Computed values

Task: estimate the r2SCAN result for interstitial Ga in YZr3N4 (space group Pm-3m).
Answer: change in total magnetization of the cell upon insertion of one Ga atom 0.00 μ_B

Task: estimate the r2SCAN result for Pt₁₅Sc₁₆GeO₅₆ (space group R3̄m, #166).
Answer: theoretical density 8.03 g/cm^3, energy above the convex hull of competing phases 3 meV per atom and cohesive energy (E_coh) 5.74 eV/atom

Task: estimate the r2SCAN result for K2Na5 (space group C2/c).
Answer: theoretical density 0.96 g/cm^3, energy above the convex hull of competing phases 29 meV per atom, cohesive energy (E_coh) 0.99 eV/atom and total density of states (TDOS) at E_F 0.53 per eV per atom

Task: estimate the r2SCAN result for the (102) surface of Li3Ba2MgSb4 (space group P-4m2).
Answer: surface formation energy 0.60 J m⁻²

Q: What does r2SCAN give for Sn3GeO5 (space group P21) (temperature: 300, carriers: holes, doping: 19)?
A: The hole drift mobility along the second-best axis at T = 300 K from AMSET is 10 cm²/Vs, the polar optical phonon (POP) fraction of intrinsic hole scattering at 300 K is 98 %, the 1/τ_POP (holes, pure crystal, 300 K) is 199.2 per ps, the μ_p from AMSET at 300 K and 10¹⁹ holes/cm³ is 17 cm²/Vs, the AMSET electrical conductivity at 300 K for a hole concentration of 10¹⁹ cm⁻³ is 28 S/cm and the AMSET best-axis power factor S²σ at optimal hole doping at 300 K is 6.3 μW/(cm K²).

Q: What does HSE06 with spin-orbit coupling give for wurtz-stannite Cu₂MgSiS₄?
A: The calculated band-gap energy is 3.07 eV.
When it is measured, the band gap is 3.2 eV (powder, UV/Vis/NIR diffuse reflectance).

Task: estimate the HSE06 result for KAgSrNb6Cl18 (space group R3).
Answer: calculated band-gap energy 1.37 eV

Q: What does r2SCAN give for BaCuZn2 (space group Cmcm)?
A: The bulk modulus K is 46 GPa.

Q: What does HSE06 give for glaserite-type K₃ScV₂O₈?
A: The calculated E_g^dir is 4.80 eV.

Q: What does PBEsol give for Sc3Mg4Al (space group P4mm)?
A: The elastic shear modulus is 34 GPa and the Young modulus is 84 GPa.

Task: estimate the r2SCAN result for La2Au3Ge (space group Fmmm).
Answer: formation energy -0.92 eV/atom

Q: What does r2SCAN+rVV10 give for ThNbGe₂ (101) (space group Pnma, #62)?
A: The surface formation energy is 1.54 J m⁻².